DFT results

When cubic LaMg3 [Fm-3m, no. 225] is calculated with DFT-PBEsol (remark: without LO-TO splitting), the top zone-centre optical mode is 230 cm-1.
We ran DFT-PBEsol on cubic ordered In0.25Al0.75As [P-43m, no. 215] (remark: without LO-TO splitting) and found that its top zone-centre optical mode is 361 cm-1.
We ran DFT-PBEsol on trigonal CaZn2P2 [P-3m1, no. 164] (remark: without LO-TO splitting) and found that its top zone-centre optical mode is 298 cm-1.
We ran PET-OMat-S (machine-learned potential) on hexagonal CdPd [P-6m2, no. 187] (remark: without LO-TO splitting) and found that its top zone-centre optical mode is 189 cm-1.
We ran EAM (force field) on cubic NiMo [Pm-3m, no. 221] (remark: without LO-TO splitting) and found that its top zone-centre optical mode is 232 cm-1.
When alpha-lithia ((001) biaxial strain, ε = -2%) is calculated with DFT-PBEsol (remark: without LO-TO splitting), the top zone-centre optical mode is 570 cm-1. In the lab, unstrained Li2O (antifluorite, Fm-3m) shows a highest zone-centre phonon of 520 cm⁻¹ (powder, Raman spectroscopy).
When cadmium telluride ((001) biaxial strain, ε = -1%) is calculated with Stillinger-Weber (force field) (remark: without LO-TO splitting), the top zone-centre optical mode is 172 cm-1. Experimentally, unstrained CdTe (F-43m) has a highest zone-centre phonon of 141 cm⁻¹ (Raman scattering).
When hexagonal VTaCO [P-6m2, no. 187] is calculated with DFT-PBEsol (remark: without LO-TO splitting), the top zone-centre optical mode is 692 cm-1.
When B1 tantalum monocarbide (at p = 7.5 GPa) is calculated with DFT (LDA) (remark: without LO-TO splitting), the top zone-centre optical mode is 591 cm-1.
We ran DFT-r2SCAN on tetragonal osmium dioxide [P4_2/mnm, no. 136] (remark: without LO-TO splitting) and found that its top zone-centre optical mode is 727 cm-1. In the lab, it shows a highest zone-centre phonon of 725 cm⁻¹ (single crystal, 295 K, Raman).
When arsenopyrite (iron sulfarsenide) is calculated with DFT-PBEsol (remark: without LO-TO splitting), the top zone-centre optical mode is 471 cm-1.
We ran DFT-PBEsol on aluminum arsenide ((111) biaxial strain, ε = -1%) (remark: without LO-TO splitting) and found that its top zone-centre optical mode is 360 cm-1. Measurements on unstrained AlAs (zinc blende, F-43m) find a highest zone-centre phonon of 363 cm⁻¹ (Raman).
We ran DFT-PBEsol on Ta2WRu [P4/mmm] (remark: without LO-TO splitting) and found that its top zone-centre optical mode is 209 cm-1.
We ran DFT-PBE on cubic potassium hydride [Fm-3m, no. 225] (remark: without LO-TO splitting) and found that its top zone-centre optical mode is 438 cm-1.
We ran DFT-PBEsol on hexagonal KZnP [P-6m2, no. 187] (remark: without LO-TO splitting) and found that its top zone-centre optical mode is 329 cm-1.
When cubic NaIn [Fd-3m, no. 227] ((001) biaxial strain, ε = +1.2%) is calculated with DFT-r2SCAN (remark: without LO-TO splitting), the top zone-centre optical mode is 174 cm-1.